Crystal & Space group & System & Functional & Volume per atom [Å3/atom] & experiment \\
\hline
A15 Mo3Ga & Pm-3n, No. 223 & - & r2SCAN meta-GGA & 15 & volume = 15.11 Å³/atom (300 K, diffraction) \\
Ti8N8H & F-43m & no spin & r2SCAN meta-GGA & 9 & - \\
olivine-type LiScSiO4 & - & - & r²SCAN+rVV10 & 11 & volume = 10.70 Å³/atom (diffraction) \\
orthorhombic Sc2Zn3Si & Pmc2_1, No. 26 & - & r2SCAN meta-GGA & 17 & - \\
tetragonal InSn2Br5 & I4/mcm, No. 140 & - & r2SCAN meta-GGA & 32 & - \\
La4SeS2 & R-3m & - & r2SCAN meta-GGA & 29 & - \\
Ti4N3 & R-3m & - & r2SCAN meta-GGA & 11 & - \\
rock-salt GaTe & Fm-3m, No. 225 & - & r2SCAN meta-GGA & 25 & GaTe (C2/m): volume = 29.94 Å³/atom (diffraction) \\
orthorhombic ScAsTe & Pnma, No. 62 & - & r2SCAN meta-GGA & 25 & - \\
rhombohedral TiTa4S10 & R3m, No. 160 & - & r²SCAN+rVV10 & 20 & - \\
triclinic MnAl7W12O48 & P1, No. 1 & - & r2SCAN meta-GGA & 15 & - \\
Ag2CdSiO4 & P1 & no spin & r2SCAN meta-GGA & 14 & - \\
orthorhombic Ag3InSb2 & Cmcm, No. 63 & - & r²SCAN+rVV10 & 23 & - \\
trigonal Sr4Ta2O9 & P-3c1, No. 165 & - & r2SCAN meta-GGA & 15 & - \\
rhombohedral Dy3Hg4Cd & R-3m, No. 166 & - & r²SCAN+rVV10 & 24 & - \\
tetragonal MgHgS2 & P-4m2, No. 115 & - & r²SCAN+rVV10 & 24 & - \\
fcc Ca & - & - & r²SCAN+rVV10 & 43 & volume = 43.34 Å³/atom (diffraction) \\
Sc5Pd2Ga5 & Immm & - & DFT (PBEsol) & 18 & - \\
tetragonal SrNi2Ge2 & I4/mmm, No. 139 & - & r2SCAN meta-GGA & 18 & - \\
rhombohedral Sc16Ge15SiO56 & R-3m, No. 166 & - & r2SCAN meta-GGA & 10 & - \\
tetragonal Ba3Sn2 & P4_32_12, No. 96 & - & r²SCAN+rVV10 & 39 & - \\
triclinic PbCuF6 & P-1, No. 2 & - & r²SCAN+U+rVV10 & 13 & - \\
trigonal Zr6O & P-31m, No. 162 & no spin & r2SCAN meta-GGA & 20 & - \\
Mn7AuN2 & P4/mmm & - & r2SCAN meta-GGA & 13 & - \\